Simulation summary

NaSr3Sb2H [Immm], (100) surface, 11.8 Å film by HISS+SOC => calculated energy gap 0.0 eV
Ba2ZnSn [P21/m, #11], (010) face, 7.2 Å film by HSE (remark: doubtful: the gap is so narrow that the bands may be crossed or inverted) => calculated energy gap 0.1 eV
Hf2TaSe6 [R-3, #148], sheet, 1 layer by rVV10 => calculated energy gap 0.0 eV
Sc3In2Se6, (010) film, about 12 Å thick (on the ordered crystal's own axes) by HISS+SOC => calculated energy gap 0.0 eV
RuAgCu2, (11-20) film, about 8 Å thick, with Pt for the outermost Ag by HSE => calculated energy gap 0.0 eV
Na2ZnPH [P21/m, #11], (100) face, 12.0 Å film by GGA-PBEsol => calculated energy gap 1.0 eV
Ca2PdH4 [I4/mmm, #139] by HSE => calculated energy gap 0.7 eV
In2Ti2O7 [C2/m], (110) surface, 10.4 Å film by HSE => calculated energy gap 4.5 eV
La3IrNi2Zn3 [P-62m], (10-10) surface, 12.3 Å film by r²SCAN => calculated energy gap 0.0 eV
Hf2NbCN2 [I4mm, #107], (110) face, 9.0 Å film by GGA-PBEsol => calculated energy gap 0.0 eV
MgBi2O6 [P42/mnm, #136], (001) face, 14.7 Å film by GW (G0W0@r2SCAN) => calculated energy gap 1.9 eV [lab value: bulk MgBi2O6 (trirutile, P42/mnm): band gap 1.66 eV (powder, UV-Vis diffuse reflectance)]
CuIrS2 [P21/m, #11] by HSE12 => calculated energy gap 2.2 eV
Cs2SnPbSe6 [P1, #1] by MGGAC => calculated energy gap 1.1 eV
Fe3CoNi [P4mm, #99], (110) face, 6.9 Å film by GGA-PBEsol => calculated energy gap 0.0 eV
AgAuHgO4 [P-1] by HSE => calculated energy gap 1.8 eV
InAl4As3Sb2 [C2], (100) surface, 18.8 Å film by r²SCAN (remark: doubtful: this method may have relaxed the cell to another structure than the given one) => calculated energy gap 0.5 eV
NiSe2 [I41/amd, #141], (110) face, 9.7 Å film by HISS => calculated energy gap 0.0 eV
CaTi2Ga4 [I4/mmm, #139], (100) face, 3.4 Å film by DFT-LDA => calculated energy gap 0.0 eV
MoRh4Pt4 [I4/mmm, #139], (100) face, 16.3 Å film by MS-B86bl => calculated energy gap 0.0 eV
YScCO [C2/m, #12] by mBEEF => calculated energy gap 0.7 eV
Ti3Pt2PdZn2Al [Amm2], (010) surface, 6.4 Å film by HSE => calculated energy gap 0.0 eV
Pt2Ni3Al5 [P4/mmm], (110) surface, 8.3 Å film by HSE => calculated energy gap 0.0 eV
BiTeSe4 [P2/m, #10], sheet, 1 layer by HSE06+D3(BJ) => calculated energy gap 0.0 eV
Zr4ZnInC2 [P-6m2], (11-20) surface, 5.0 Å film by HSE => calculated energy gap 0.0 eV